{"compound": "trigonal HfZr2S6", "space_group": "P-3m1", "system": "neutral Hf vacancy, supercell size: 36 atoms, reference: pure elements", "method": "PBEsol", "remark": "doubtful", "ΔEf [eV]": 3.6}
{"compound": "trigonal ordered Ge0.75Si0.25", "space_group": "P3m1", "system": "neutral O interstitial defect, 32 atoms/cell", "method": "HSE06@PBE", "calculated largest gap near EF [eV]": 0.738, "calculated energy separation between the highest filled and lowest empty states [eV]": 0.738}
{"compound": "In5NP2As2", "space_group": "R3m", "system": "(11-20) surface, 4.2 Å film", "method": "PBE", "mean nearest-neighbor separation [angstrom]": 2.423, "distance between the top and bottom atomic planes of the slab [angstrom]": 3.023, "shortest nearest-neighbor distance [angstrom]": 2.091}
{"compound": "Ge", "system": "(001)-oriented surface, H-passivated thin film, t = 10.0 Å", "method": "RPBE", "calculated minimum direct band gap [eV]": 0.788}
{"compound": "cubic TmZn", "space_group": "Pm-3m", "system": "(110)-oriented surface, 4.9 Å thick film", "method": "WC", "magnetic moment per atom [μ_B/atom]": 0.6}
{"compound": "monoclinic SnSi5C3Ge3", "space_group": "Pm", "system": "Al substituting for Si (site 3 of 5), Al doping level: 10%", "method": "PBE", "density of electronic states g(E) within roughly 0.4 eV on either side of the Fermi level [states/eV per atom]": 0.106}
{"compound": "3C-SiC", "space_group": "F-43m", "method": "HSE06", "calculated minimum direct band gap [eV]": 5.729, "experiment": "smallest direct gap 6.0 eV (cubic, 300 K)"}
{"compound": "tetragonal SrNi2As2", "space_group": "I4/mmm", "system": "biaxially strained by +1.2% in the ordered crystal's own (001) plane", "method": "PBE", "lattice constant a [angstrom]": 4.208, "length of lattice vector c [angstrom]": 10.34, "experiment": "unstrained SrNi2As2 (ThCr2Si2-type tetragonal, I4/mmm): a = 4.137, c = 10.188 Å (single crystal, 124 K, single-crystal x-ray diffraction)"}
{"compound": "monoclinic ordered Si0.75Ge0.25O2", "space_group": "P2", "method": "r2SCAN", "electron band mass [m0]": 0.44}
{"compound": "α-GeSe", "space_group": "Pnma", "system": "sheet, 2 layers", "method": "rVV10", "valence band maximum below the vacuum level [eV]": 4.8, "experiment": "GeSe (orthorhombic layered, Pnma): ionisation energy 5.48 eV (XPS)"}
{"compound": "zinc-blende HgSe", "system": "(110)-oriented surface, 4.4 Å thick film", "method": "PBE+D3(BJ)", "electron affinity [eV]": 4.3}
{"compound": "rock-salt VC", "space_group": "Fm-3m", "system": "N substituting for C, 1 in 16", "method": "PBEsol", "density of electronic states g(E) within roughly 0.4 eV on either side of the Fermi level [states/eV per atom]": 0.536}
{"compound": "tetragonal ZnTe", "space_group": "I-4m2", "system": "Li substituting for Zn, 25% Li doping, +1.5% biaxial strain in the (001) plane", "method": "PBEsol", "lattice constant a [angstrom]": 4.356, "length of lattice vector c [angstrom]": 5.925, "average distance from the dopant site to its 4 nearest neighbors [angstrom]": 2.678, "change in average atomic volume [%]": -0.134}
{"compound": "monoclinic ZrO2", "space_group": "P21/c", "system": "(010) surface, 7.8 Å film", "method": "PBE", "valence band maximum below the vacuum level [eV]": 3.7}
{"compound": "S-phase MgCuAl2", "system": "(001)-oriented surface, 3.6 Å thick film", "method": "PBE+D3(BJ)", "remark": "doubtful: it includes the strain energy of another functional's geometry", "surface energy σ [J m⁻²]": 1.8}
{"compound": "CoNiSi4", "space_group": "R-3m", "system": "neutral Co vacancy, 24-atom cell", "method": "PBEsol", "density of electronic states g(E) within roughly 0.4 eV on either side of the Fermi level [states/eV per atom]": 0.252}